TaS2H in R3m, rhombohedral by DSH -> computed band-gap energy 2.99 eV
Ba3Ti2S7 in I4/mmm, tetragonal by DFT-PBEsol -> c33 115.7 GPa, c44 23.72 GPa, Poisson's ratio (Hill) 0.299, longitudinal wave speed cL in a polycrystal 5.040 km s⁻¹, transverse acoustic velocity vT in polycrystalline form 2.696 km s⁻¹, Debye temperature from elastic constants 314.0 K
CaS2O6 in R3, rhombohedral by SCAN+rVV10 -> formation energy -1.98 eV per atom
ordered Ta0.5Nb2.5N5 in Cm, monoclinic by PET-OMat-S (machine-learned potential) -> formation energy -0.86 eV per atom
Ga3BP3Sb in Amm2, orthorhombic by r2SCAN+D3(BJ) -> lowest ω_opt(Γ) (< 0 if imaginary) 79.96 cm^-1
Nb5Ag in Cmmm, orthorhombic, under uniaxial strain of +1.5% in the [100] direction by MACE-MPA-0 (machine-learned potential) (remark: without LO-TO splitting) -> highest optical phonon frequency at Γ 193 cm^-1
Rh3PtAl4 in P4/mmm, tetragonal by DFT-r2SCAN -> mean density of states in a window of roughly ±0.2 eV centred on EF 0.400 states/eV per atom
L10 VRh by DFT-r2SCAN -> lattice parameter a 2.718 angstrom, c 3.628 angstrom, ρ 9.533 g/cm3, average nearest-neighbor distance 2.643 angstrom, average distance between V and its 12 nearest neighbours 2.668 angstrom; vs experiment: a = 2.749, c = 3.595 Å (diffraction)
AlCuZn2 in P63/mmc by PET-MAD-S 1.6 (machine-learned potential) -> atomic volume 14.4 Å^3/atom
Heusler HfRu2Sn in Fm-3m by SOGGA11 -> mean density of states in a window of roughly ±0.2 eV centred on EF 0.126 states/eV per atom
zinc-blende SiGe in F-43m, at 1.5 GPa by GLLB-SC -> computed lowest direct bandgap 2.447 eV
BaMgPF in P4/nmm, tetragonal by WC (remark: doubtful: it includes the strain energy of another functional's geometry) -> formation energy -2.09 eV per atom
In5As4P in Imm2 by HSEsol -> directional harmonic mean hole mass ⟨1/mh*⟩⁻¹ 0.088 m_0
LaPt2Zn2 in Fmmm, orthorhombic by DFT-PBEsol -> mean density of states in a window of roughly ±0.4 eV centred on EF 0.462 states/eV per atom
RbLiZrF6 in P312, trigonal by GW (G0W0 from PBEsol) -> computed lowest direct bandgap 10.96 eV
ZnCdSSe in Cm, at 1.5 GPa by DFT-r2SCAN -> ε(0) 9.0